DFT results

Task: estimate the DFT (r2SCAN) result for CaB2SiO6 (space group R-3).
Answer: formation energy -2.9 eV atom⁻¹

Q: What does DFT (r2SCAN) give for MoTa<sub>2</sub>NbC<sub>4</sub> (space group #123)?
A: The formation energy is -0.5 eV atom⁻¹.

Q: What does MACE-MPA-0+D3(BJ) (machine-learned potential) give for ZrSn2S5Se (space group P3m1)?
A: The incompressibility is 32 GPa.

Q: What does hybrid DFT (HSE06) give for FeRh<sub>4</sub>Ge<sub>3</sub> (space group #123)?
A: The formation energy is -0.5 eV atom⁻¹.

Q: What does RPA@r2SCAN give for Li<sub>2</sub>TaBiO<sub>6</sub> (space group #146)?
A: The formation energy is -2.1 eV atom⁻¹.

Task: estimate the DFT (PBEsol) result for Ta<sub>2</sub>WMoN<sub>4</sub> (space group #38).
Answer: Debye temperature from elastic constants 587.7 K

Q: What does DFT (PBEsol) give for In<sub>2</sub>SnBr<sub>2</sub>I<sub>2</sub> (space group #12)?
A: The wavenumber of the lowest-lying optical phonon at the Brillouin zone centre (negative if imaginary) is 28.38 cm-1.

Task: estimate the r2SCAN+D3(BJ) result for As2SnSe5 (space group P1).
Answer: static dielectric constant 9

Task: estimate the DFT (PBEsol) result for HfO<sub>2</sub> (hafnium oxide) (space group #12) (remark: without LO-TO splitting).
Answer: maximum zone-center phonon frequency (no LO-TO splitting) 834 cm-1
As measured, HfO2 (monoclinic, P21/c) has a highest zone-centre phonon of 774 cm⁻¹ (highest Raman-active mode, Raman spectroscopy).

Q: What does BEEF-vdW give for ordered Si<sub>0.5</sub>Ge<sub>0.5</sub> (space group #45)?
A: The formation energy is 0.2 eV atom⁻¹.

Q: What does DFT (PBEsol) give for CuAl<sub>5</sub> (space group #140) (remark: without LO-TO splitting)?
A: The maximum zone-center phonon frequency (no LO-TO splitting) is 372 cm-1.

Q: What does HISS give for Ti<sub>4</sub>AuSiC<sub>2</sub> (space group #187)?
A: The DOS near E<sub>F</sub> (about ±0.2 eV) is 0.308 states/eV per atom.

Q: What does HSE12s give for ZrZnNi<sub>4</sub> (space group #216) (at 2.5 GPa)?
A: The computed band gap is 0.0 eV.

Task: estimate the B1WC result for GeCu<sub>2</sub>O<sub>4</sub> (space group #15) (+2.4% uniaxial strain along [100]).
Answer: computed direct gap E<sub>g</sub>,dir 3.004 eV and max. atomic spin moment m<sub>s</sub> 0.692 Bohr magnetons
In the lab, unstrained GeCu2O4 (I41/amd) shows an ordered moment of 0.89 μB (for Cu, 2 K, neutron powder diffraction).

Q: What does DFT (PBEsol) give for TiNbAl<sub>2</sub> (space group #123)?
A: The c<sub>13</sub> is 112.4 GPa, the c<sub>33</sub> is 187.0 GPa, the c<sub>44</sub> is 123.3 GPa and the ν<sub>VRH</sub> is 0.310.

Q: What does DFT (r2SCAN) give for KNO<sub>2</sub> (potassium nitrite) (space group #8)?
A: The a-axis lattice constant is 7.425 Å, the b lattice parameter is 5.809 Å, the lattice constant c is 4.027 Å, the calculated density is 1.929 g/cc, the average distance from each atom to its closest neighbor is 1.641 Å and the conventional unit-cell parameter β is 122.5 °.
As measured, it has a density of 1.915 g/cm³ (monoclinic).

Q: What does r2SCAN+rVV10 give for ordered W<sub>0.5</sub>Mo<sub>0.5</sub>S<sub>2</sub> (space group #187)?
A: The computed direct gap E<sub>g</sub>,dir is 1.573 eV.
When W0.5Mo0.5S2 (alloy, P63/mmc) is measured, the smallest direct gap is 1.86 eV (300 K, A exciton transition energy, exciton binding not added).

Task: estimate the EV93 result for 2H-tungsten diselenide.
Answer: computed band gap 1.2 eV
As measured, it has a band gap of 1.2 eV (n-type).

Q: What does BEEF-vdW give for Ga<sub>7</sub>As<sub>4</sub>Sb<sub>3</sub> (space group #160)?
A: The computed band gap is 0.0 eV.

Q: What does AM05 give for BaAgAu<sub>2</sub>Ga (space group #119)?
A: The DOS near E<sub>F</sub> (about ±0.2 eV) is 0.369 states/eV per atom.

Task: estimate the r2SCAN+SOC result for WVC<sub>2</sub> (space group #166).
Answer: cell volume per atom 10 Å3/atom

Q: What does PET-OMAD-S (machine-learned potential) give for MgZrPdAg (space group #216)?
A: The cell volume per atom is 18 Å3/atom.

Task: estimate the DFT (r2SCAN) result for ZrSn<sub>3</sub>S<sub>7</sub>Se (space group #160).
Answer: calculated density 4.278 g/cc, average distance from each atom to its closest neighbor 2.593 Å, a-axis lattice constant 7.461 Å, lattice constant c 18.14 Å and mean distance between the zirconium site and the 6 closest atoms 2.595 Å

Task: estimate the PET-MAD-S 1.6 (machine-learned potential) result for CaScZn<sub>4</sub> (space group #47) (+2% biaxial strain in the (001) plane).
Answer: E<sub>strained</sub> − E<sub>unstrained</sub> 5.380 meV per atom and mean in-plane normal stress in the tension-positive convention 2.237 GPa